First-principles data

Crystal, Symmetry, System, Functional, Remark, Result, expt.
Ba4SbBiO, I4mm, -, HSE06, -, electron effective mass 0.22 m0, -
ZnSbO2I, P21/m, -, HSE06, doubtful: it relaxed to a cell whose proportions differ from the given one's by over 8%, bulk modulus 17 GPa, -
orthorhombic La2TeSeHF, No. 44, -, GGA-PBEsol, -, ΔEf -2.15 eV/atom, -
cubic GaCu7, No. 225, -, r²SCAN, -, electron-phonon coupling constant λ 0.189; mean free path of electrons at 300 K 24.07 nm, -
tetragonal YCaSe2, No. 123, -, SG4, -, ΔEf -1.90 eV/atom, -
SrZnO2, Pnma, -, r²SCAN, -, volume 13.7 Å3/atom, volume = 13.90 Å³/atom (diffraction)
orthorhombic ZnPd2CaSr, No. 44, -, r²SCAN, -, lowest Γ-point phonon frequency excluding acoustic modes (imaginary reported as negative) 87.39 1/cm, -
NaTaOCl4, C2, -1.6% biaxial strain in the (100) plane, GGA-PBEsol, -, computed energy gap 2.63 eV, -